1. Re2Al (space group I4/mmm, #139): optB88-vdW V/N 14.5 Å3/atom
2. YNi2B2C (space group I4/mmm, #139): HSE06 total magnetic moment per atom 0.00 μ_B/atom
3. perovskite KTaO3: PBE+D3 ΔHf -2.73 eV/atom; vs measured: formation enthalpy -1408 kJ/mol (perovskite, powder, calorimetry)
4. IrGe (space group Pnma, #62): vdW-DF2 V/N 18.0 Å3/atom; vs measured: volume 15.37 Å³/atom (diffraction)
5. CdI2-type TiCl2 (space group P-3m1): r2SCAN Ti spin magnetic moment ms 1.43 μ_B
6. andradite garnet Ca3Fe2Si3O12: BEEF-vdW cell parameter a 12.222 Å; vs measured: a = 12.048 Å (garnet, 298 K, X-ray diffraction)
7. CuSiO3·H2O dioptase: r2SCAN cell parameter a 14.574 Å, cell length c 7.747 Å; vs measured: a = 14.61, c = 7.8 Å (dioptase (phenacite type))
8. layered perovskite La2Ti2O7 (space group P21, #4): vdW-DF-cx theoretical band-gap energy 2.85 eV; vs measured: optical gap 4.0 eV
9. bcc Rb: optB86b-vdW cell parameter a 5.534 Å; vs measured: a = 5.59 Å (bcc)
10. columbite MnNb2O6: PBE+U ΔHf -2.87 eV/atom
11. Bi2MoO6 (space group P21/c): r2SCAN (remark: of the electrons alone, at long wavelengths) refractive index 2.25, Δn 0.0254
12. β-Mo2N: r2SCAN0 V/N 11.7 Å3/atom; vs measured: volume 11.76 Å³/atom (diffraction)